Calculated properties

According to PBEsol, Ba2IrO4 (I4/mmm) (-0.5% biaxial strain in the (110) plane) (remark: without LO-TO splitting) has a highest zone-center phonon frequency of 597 cm-1. According to PET-OMAD-S (machine-learned potential), TiP-type zirconium monoarsenide has a volume of 19.9 Å³/atom. Measurements on ZrAs (P63/mmc) find a volume of 20.16 Å³/atom (diffraction). According to r²SCAN, HfGe2 (hafnium digermanide) (Cmcm) (remark: without LO-TO splitting) has a highest zone-center phonon frequency of 237 cm-1. According to r²SCAN, GaAl4N2P3 (I-4m2) has a formation energy of -0.77 eV/atom. According to HSE06, Sc2AlGa (Fm-3m) has a volume of 19.0 Å³/atom. At the DD-RSH-CAM+SOC level, Bi3InS6 (R3m) (+3% biaxial strain in the (0001) plane) shows a calculated smallest direct gap of 0.719 eV. At the PBEsol level, B2NAs (I-42d) shows a calculated band gap of 1.89 eV. At the HSE06 level, LiSnN (P6_3mc) shows a volume of 15.1 Å³/atom. At the MACE-MPA-0+D3(BJ) (machine-learned potential) level, WSTe (R3m) (at 1.5 GPa) shows a volume of 20.7 Å³/atom. At the MS1 level, Er2SbO2 (I4/mmm) shows a density of states within about 0.2 eV of the Fermi level of 0.506 states/eV per atom, a spin polarisation near the Fermi level of -76.56 % and a largest spin moment on one atom of 2.861 μB. According to HSE06, Y5InN6 (P2/m) (+0.8% biaxial strain in the (010) plane) has a volume of 14.4 Å³/atom. According to vdW-DF3-opt2, IrPtNiAl3 (P4mm) has a volume of 13.3 Å³/atom. At the optB88-vdW level, Ca2Ni3Sn (R-3m) shows a density of states within about 0.2 eV of the Fermi level of 0.589 states/eV per atom. At the AK13 level, PdSeO3 (palladium selenite) (P2_1/m) shows a calculated smallest direct gap of 1.698 eV. According to r²SCAN, Rh3Sn (I4/mmm) (-3% biaxial strain in the (100) plane) (remark: without LO-TO splitting) has a highest zone-center phonon frequency of 240 cm-1. According to LDA, Al4GaN3O3 (Pmm2) has a formation energy of -2.22 eV/atom.